At the PET-OMat-S (machine-learned potential) level, Zn₂Ag₃CuGe₂Se₈ in C2, no. 5 shows a polycrystalline transverse sound velocity of 1.869 km s⁻¹ and a Debye temperature ΘD from the average sound velocity of 213.8 K.
According to hybrid DFT (HSE06), the CuAgLa₂(010) surface in Pmn2₁, no. 31 (22.4 Å thick film) has a work function φ of 2.4 eV.
According to DFT (r2SCAN), the La₄GeSb(100) surface in P2₁/m, no. 11 (12.2 Å thick film) has a theoretical bandgap of 0.0 eV.
At the DFT (r2SCAN) level, the manganese metal(0001) surface in R3̄m, no. 166 (9.9 Å thick film) shows a work function φ of 5.1 eV. Experiment gives Mn (I-43m) a work function of 3.83 eV (average of many determinations).
At the PBEsol+SOC level, hexagonal GOS shows a largest atomic spin magnetic moment of 6.736 Bohr magnetons and a maximum magnitude of the site-projected orbital moment of 0.017 Bohr magnetons. When it is measured, the ordered moment is 6.78 μB (powder, for Gd, 1.8 K, magnetisation plateau above 12 T).
According to DFT-PBEsol, a neutral cobalt-on-platinum antisite in PtCoCa₂N in P4/mmm, no. 123 (cell size N_atoms = 30) has a density of electronic states g(E) within roughly 0.4 eV on either side of the Fermi level of 0.575 states/eV per atom, a spin polarization around the Fermi energy of -16.12 %, a total magnetic moment per cell of 1.92 Bohr magnetons and a largest atomic spin magnetic moment of 1.726 Bohr magnetons.
At the DFT (r2SCAN) level, a neutral selenium-on-sulfur antisite (next to 6 Cd) in SnCd₂S₂Se in P3m1, no. 156 (relative to the pure elements, supercell of 24 atoms) shows a formation energy E_f of 0.1 eV.
At the HISS level, the Nb₄SbSe₈(001) surface in F4̄3m, no. 216 (10.6 Å thick film) (remark: doubtful: it includes the strain energy of another functional's geometry) shows a surface energy γ of 0.1 J m-2.
According to hybrid DFT (HSE06), a neutral C interstitial in HfZn8 in I4/mmm (27-atom cell) has a density of electronic states g(E) within roughly 0.4 eV on either side of the Fermi level of 0.271 states/eV per atom.
According to DFT-PBEsol, the ZnMn₂C(112̄0) surface in R3m, no. 160 (5.6 Å thick film) has a mean nearest-neighbour (NN) spacing of 2.028 Å, a slab thickness between the outermost nuclei of 4.262 Å and a minimum distance between any two atoms of 1.845 Å.
At the HISS level, a neutral Al-on-Ti antisite in Ti2MnPt2PdAl2 in P-4m2 (32-atom cell) shows a density of electronic states g(E) within roughly 0.4 eV on either side of the Fermi level of 0.274 states/eV per atom.
At the DFT-PBEsol level, the Zr₂SrBaO₆(100) surface in I4̄2m, no. 121 (11.6 Å thick film) shows an ionization energy of 5.9 eV.
At the DFT (r2SCAN) level, copper substituting for rhodium in ZnRhScMg in F4̄3m, no. 216 (on 1 of 8 sublattice sites) shows a density of electronic states g(E) within roughly 0.4 eV on either side of the Fermi level of 0.536 states/eV per atom.
At the hybrid DFT (HSE06) level, lithium substituting for gallium in Ga₂Au₂Y in I4/mmm, no. 139 (on 1 of 10 sublattice sites) shows a density of electronic states g(E) within roughly 0.4 eV on either side of the Fermi level of 0.382 states/eV per atom.
At the DFT-PBEsol level, the SnTiS₄(001) surface in P2₁/c, no. 14 (12.2 Å thick film) shows a surface energy γ of -0.1 J m-2.
According to r2SCAN+SOC, the (010) surface of SrAg2GaSn in Imm2 (4.5 Å film) has a work function φ of 3.6 eV.